First-principles data

When hexagonal MgMoN2 (P63mc) is calculated with DFT (LDA), the mean atomic volume is 10 A^3/atom. In the lab, MgMoN2 (P63/mmc) shows a volume of 9.68 Å³/atom (298 K, diffraction).
When trigonal TiTa2W6 (P-31m) is calculated with DFT (r2SCAN), the ρ_calc is 17.09 g/cm^3, the mean distance to the closest neighbouring atom is 2.739 Å, the lattice parameter a is 7.796 Å, the unit-cell parameter c is 2.794 Å and the ⟨d_NN⟩ (W site, 14-fold coordination) is 2.954 Å.
When tetragonal Pt2P (P4/mmm) is calculated with DFT (r2SCAN), the ρ_calc is 14.68 g/cm^3, the mean distance to the closest neighbouring atom is 2.512 Å, the lattice parameter a is 3.825 Å, the unit-cell parameter c is 3.256 Å and the ⟨d_NN⟩ (Pt site, 4-fold coordination) is 2.512 Å.
When CsCl-type IrAl ((111) plane strained biaxially by -0.75%) is calculated with PET-OMat-S (machine-learned potential), the mean atomic volume is 14 A^3/atom.
We ran DFT (r2SCAN) on trigonal MgPd3Cu2 (P-3m1) ((10-10) plane strained biaxially by +4.5%) and found that its unit-cell parameter c is 5.485 Å, its ρ_calc is 8.948 g/cm^3, its mean distance to the closest neighbouring atom is 2.581 Å, its shortest Cu–neighbor distance in the first coordination shell is 2.570 Å, its maximum distance from Cu to its first-shell neighbors is 2.815 Å and its out-of-plane strain normal to (10-10) is -3.799 %.
When TiCo5 (F-43m) (+1.5% biaxial strain in the (001) plane) is calculated with MACE-MPA-0 (machine-learned potential), the mean atomic volume is 12 A^3/atom.
When o-hafnium dioxide (Pca21) is calculated with hybrid DFT (HSE06), the calculated bandgap is 6.1 eV. Measurements on HfO2 (phase not stated) find a band gap of 6.0 eV (gate dielectric).
We ran hybrid DFT (HSE06) on orthorhombic ZrPtSi (Pnma) (uniaxial [001] strain of +2%, laterally clamped) and found that its calculated bandgap is 0.0 eV.
We ran hybrid DFT (HSE06) on tetragonal CrSn2O6 (P42/mnm) and found that its calculated bandgap is 2.1 eV.
We ran DFT (r2SCAN) on tetragonal Pd2AuTl (P42/mmc) and found that its ρ_calc is 14.60 g/cm^3, its mean distance to the closest neighbouring atom is 2.830 Å, its lattice parameter a is 6.759 Å and its unit-cell parameter c is 6.115 Å.
We ran PET-OMAD-S (machine-learned potential) on tetragonal CuAuInAlTe4 (I-4) and found that its mean atomic volume is 30 A^3/atom.
When rhombohedral Ge7S2Se2Te3 (R-3m) is calculated with MACE-MPA-0 (machine-learned potential), the bulk modulus is 58 GPa.
We ran DFT (LDA) on monoclinic VTa5C6 (C2/m) and found that its calculated bandgap is 0.0 eV.
We ran DFT (LDA) on tetragonal SrMoPO2 (P4/mmm) (pressure: 4 GPa) and found that its mean atomic volume is 15 A^3/atom.
When hexagonal CaZnSSe (P63mc) is calculated with SCAN, the calculated minimum vertical band gap is 2.022 eV.
When orthorhombic Pb2SnS3 (Pmmn) ((001) plane strained biaxially by +1%) is calculated with GW (G₀W₀@r2SCAN), the calculated bandgap is 1.2 eV.